Simulation summary

According to DFT-PBE, hexagonal iron germanide (P6/mmm) (FM state) has a magnetization M of 0.66 Bohr magnetons per atom. In experiments on FeGe (P213), the net moment is 0.5 μB/atom (on a bulk sample). At the hybrid DFT (HSE06) level, HfTa2TiO8 (Cmmm) shows a magnetization M of 0.17 Bohr magnetons per atom. According to LDA (VWN), MnTe2 (Pa-3) has a magnetization M of 0.99 Bohr magnetons per atom. According to DFT-PBE, Mo6CoIr (Pm-3) ((111) in-plane biaxial strain of -0.75%) has a magnetization M of 0.23 Bohr magnetons per atom. According to PBE+U, GdAu4Al8Si (I4/mmm) has a magnetization M of 0.00 Bohr magnetons per atom. At the DFT-PBE level, Ba2FeTaO6 (P4/mmm) (spins alternating (100) planes) shows a magnetization M of 0.00 Bohr magnetons per atom. At the DFT (LDA) level, Ba2SiVS6 (P-3m1) (using the Ba2TiVS6 cell parameters) shows a magnetization M of 0.10 Bohr magnetons per atom. At the PBE+U level, Pb4CrV3O13 (R3m) shows a magnetization M of 0.14 Bohr magnetons per atom. According to DFT-PBEsol, Mn (manganese) (Im-3m) has a magnetization M of 0.64 Bohr magnetons per atom. According to DFT-PBE, CrZrCN (Cm) has a magnetization M of 0.00 Bohr magnetons per atom. At the PBE+U level, Ca6VCo3O12 (C2) shows a magnetization M of 0.09 Bohr magnetons per atom. At the DFT-PBE level, MnCr2O4 (manganese chromite) (Fd-3m) (remark: not the ground state) shows a magnetization M of 1.57 Bohr magnetons per atom. Experiment gives MnCr2O4 (Fd-3m) a net moment of 0.157 μB/atom (roughly, in a non-collinear spiral order, at 5 K, from magnetisation curves, on a powder). At the DFT-PBEsol level, a sheet of CoClBr shows a magnetization M of 1.00 Bohr magnetons per atom. According to revTPSS, VPd3Ni2SiGe2 (Pm) ((001) in-plane biaxial strain of +2.4%) has a magnetization M of 0.18 Bohr magnetons per atom. According to WC, La2FeNiGa4 (Amm2) has a magnetization M of 0.25 Bohr magnetons per atom. According to hybrid DFT (HSE06), Sm2O3 (P-3m1) has a magnetization M of 2.00 Bohr magnetons per atom.